Calculated properties

Q: What does rigid-ion Morse (force field) give for MgSiO3 (space group Pbcn) (+1.2% biaxial strain in the (001) plane)?
A: The energy relative to the unstrained cell is 1.776 meV/atom and the mean in-plane stress, positive in tension is 2.104 GPa.

Task: estimate the GW (G0W0@PBE) result for cubic germanium telluride (remark: doubtful: the gap is so narrow that the bands may be crossed or inverted).
Answer: calculated smallest direct gap 0.116 eV

Task: estimate the SevenNet-l3i5 (machine-learned potential) result for lanthanum lutetium oxide (space group P3m1) (remark: without LO-TO splitting).
Answer: top optical phonon 508 cm⁻¹

Q: What does GW (G0W0@PBE) give for zinc-blende GaP (space group F-43m) (+1.2% biaxial strain in the (001) plane)?
A: The calculated smallest direct gap is 2.129 eV.
Measurements on unstrained GaP (zincblende, F-43m) find a smallest direct gap of 2.78 eV (300 K).

Task: estimate the PET-OMat-S (machine-learned potential) result for FePtNi<sub>2</sub> (space group Pmma) ((100) plane strained biaxially by +1.5%).
Answer: energy relative to the unstrained cell 6.338 meV/atom and mean in-plane stress, positive in tension 5.360 GPa

Task: estimate the PET-OMAD-S (machine-learned potential) result for 2H-copper gallium oxide ((11-20) plane strained biaxially by -0.5%).
Answer: energy relative to the unstrained cell 0.653 meV/atom and mean in-plane stress, positive in tension -1.940 GPa

Q: What does PBE give for TiWO<sub>5</sub> (space group Pmn2<sub>1</sub>) (uniaxial strain ε = -1% along [010])?
A: The energy relative to the unstrained cell is 0.618 meV/atom and the uniaxial stress, positive in tension is -1.512 GPa.

Q: What does PBEsol give for In2PAs (space group P-4m2) (+2.4% biaxial strain in the (001) plane) (remark: without LO-TO splitting)?
A: The top optical phonon is 287 cm⁻¹.

Task: estimate the MACE-MPA-0 (machine-learned potential) result for PdCd<sub>3</sub> (space group Pm-3m).
Answer: longitudinal speed of sound in a polycrystal 3.372 km/s, transverse speed of sound in a polycrystal 1.559 km/s and elastic Debye temperature 194.9 K

Q: What does PBE0@PBE give for platinum(II) sulfide (space group P4<sub>2</sub>/mmc)?
A: The calculated band gap is 2.30 eV.
In experiments on it, the band gap is 1.4 eV (powder, diffuse reflectance).

Q: What does PET-OMAD-S (machine-learned potential) give for NaTl-type LiZn (space group Fd-3m)?
A: The lowest optical phonon at the zone centre (negative if imaginary) is 147.9 cm⁻¹.

Task: estimate the PET-MAD-S 1.6 (machine-learned potential) result for WC-type niobium nitride (space group P-6m2) ((0001) plane strained biaxially by -3%).
Answer: energy relative to the unstrained cell 36.34 meV/atom and mean in-plane stress, positive in tension -18.39 GPa

Task: estimate the PBE+D3(BJ) result for CuInCl4 (space group P2/m).
Answer: shortest distance from Cu to its first shell of neighbours 2.518 Å and longest distance from Cu to its first shell of neighbours 2.606 Å

Q: What does AM05 give for ordered Sr<sub>0.5</sub>Ba<sub>0.5</sub>H<sub>2</sub> (space group P4/mmm) (remark: without LO-TO splitting)?
A: The top optical phonon is 965 cm⁻¹.

Task: estimate the PBE result for Mn<sub>2</sub>Fe<sub>2</sub>PdNi<sub>3</sub> (space group Pmmm).
Answer: volume 12.5 Å³ per atom

Q: What does PBE give for TaVO5 (space group P21/m) (+0.5% uniaxial strain along [100])?
A: The hole mass (harmonic mean over directions) is 2.488 m_e.

Task: estimate the SevenNet-0 (machine-learned potential) result for SrPbTi<sub>2</sub>O<sub>6</sub> (space group Fm-3m).
Answer: bulk modulus 166 GPa

Q: What does GFN1-xTB (tight binding) give for wurtzite Si<sub>0.5</sub>Ge<sub>0.5</sub> (space group P6<sub>3</sub>mc) (uniaxial strain ε = +2.4% along [11-20])?
A: The volume is 23.4 Å³ per atom.

Q: What does PBE give for NiBrI (space group R3m)?
A: The largest spin moment on one atom is 1.266 μB.

Task: estimate the SevenNet-0 (machine-learned potential) result for AuFeSe<sub>2</sub> (space group Amm2).
Answer: lowest optical phonon at the zone centre (negative if imaginary) -67.28 cm⁻¹

Task: estimate the PET-OMat-S (machine-learned potential) result for HfCrCN (space group P3m1).
Answer: elastic constant C44 162.9 GPa, Poisson's ratio (Hill average) 0.241, longitudinal speed of sound in a polycrystal 7.150 km/s, transverse speed of sound in a polycrystal 4.178 km/s and elastic Debye temperature 637.1 K

Q: What does HSE06@PBE give for GeSiO4 (space group Cmmm) (-0.8% biaxial strain in the (001) plane)?
A: The calculated band gap is 4.74 eV.

Task: estimate the PET-OMat-S (machine-learned potential) result for Ga<sub>2</sub>Al<sub>2</sub>B<sub>3</sub>As<sub>7</sub> (space group I-4m2) (P = 5 GPa).
Answer: volume 18.2 Å³ per atom

Q: What does PBEsol give for Zr3Fe4Sb2 (space group P-62m)?
A: The volume is 16.3 Å³ per atom.